Computed values

## ScTaPd2Sn2 [R3m, rhombohedral]
BLYP results
average volume per atom: 22 Å³ per atom

## YBi [Fm-3m], on the lattice of YSb
PBEsol results
density of states within about 0.2 eV of the Fermi energy: 0.152 states/eV per atom
average electron speed at the Fermi level: 7.907 10⁵ m/s

## Hf3Si3N8 [P31c]
HSE06 results
calculated direct band gap: 3.754 eV

## Ru2Cu [I4/mcm]
LDA results
remark: doubtful: it includes the strain energy of another functional's geometry
formation energy from the elements: 0.5 eV atom⁻¹

## HfNbSi2 [R-3m, rhombohedral]
PET-OMat-S (machine-learned potential) results
remark: without LO-TO splitting
top zone-centre optical mode: 365 cm^-1

## Ga3InO6 [Cm], at 7.5 GPa
WC results
average volume per atom: 11 Å³ per atom

## In2SbAs [Cm, monoclinic], R3m order
PBE+D3(BJ) results
remark: doubtful: it includes the strain energy of another functional's geometry
E − E(Cm ordering): 12.44 meV atom⁻¹

## TiSe2, 2D form, on the lattice of SnSe2
HSE06 results
valence band maximum below the vacuum level: 6.1 eV

## As4SeS [Pc, monoclinic], at 1 GPa
rev-vdW-DF2 results
average volume per atom: 21 Å³ per atom

## MnFe3 [P4/mmm]
PBE results
magnetic moment per atom: 1.8 μB per atom

## Ti2Ta2Co5Ni [P4mm, tetragonal], -2% uniaxial strain along [001]
PBEsol results
magnetic moment per atom: 0.1 μB per atom

## Zn3S2Se [P3m1]
PET-OMat-S (machine-learned potential) results
formation energy from the elements: -0.8 eV atom⁻¹

## rhombohedral NdOF [R-3m, rhombohedral]
PBEsol results
average volume per atom: 14 Å³ per atom
lab value: volume 14.74 Å³/atom (diffraction)

## h-BN [P63/mmc], +1.5% uniaxial strain along [1-100]
GW (G0W0@PBE) results
calculated direct band gap: 5.033 eV
lab value: BN (hexagonal (layered), P63/mmc): smallest direct gap 6.42 eV (film, 300 K, photocurrent excitation spectroscopy)

## InCu7O4 [P2/m], +1.5% biaxial strain in the (100) plane
PBE results
strain energy per atom: 0.935 meV atom⁻¹
mean biaxial stress (tension positive): 0.773 GPa

## Na3Fe3NiO8 [R-3m], +0.8% biaxial strain in the (0001) plane
PBE results
remark: doubtful
magnetic moment per atom: 0.2 μB per atom

## InGa3Al2N6 [P3m1], -1% biaxial strain in the (11-20) plane
PBEsol results
average volume per atom: 12 Å³ per atom

## ScAlN2 [R-3m, rhombohedral]
PBEsol results
unit-cell parameter a: 3.024 Å
unit-cell parameter c: 29.57 Å
calculated density: 4.252 g/cm3
average distance from each atom to its closest neighbor: 2.121 Å

## TiMoN2 [P6_3/mmc, hexagonal], -3% biaxial strain in the (0001) plane
PET-OMat-S (machine-learned potential) results
average volume per atom: 9 Å³ per atom

## ZrSiC2 [Cm]
LDA results
mh* (harmonic average over directions): 1.652 m0

## Ba2LaAg3O6 [P4/mmm, tetragonal], +3% biaxial strain in the (110) plane
PBEsol results
strain energy per atom: 11.42 meV atom⁻¹
mean biaxial stress (tension positive): 3.568 GPa

## TiSSe [Cm, monoclinic]
PBEsol results
average volume per atom: 20 Å³ per atom

## MoCoNiSi6 [I4mm], +3% biaxial strain in the (001) plane
PBE results
density of states within about 0.2 eV of the Fermi energy: 0.371 states/eV per atom
strain energy per atom: 15.78 meV atom⁻¹
mean biaxial stress (tension positive): 5.886 GPa

## beta-Si3N4, started as P63
PBE results
total energy with respect to the P31c structure: -0.25 meV atom⁻¹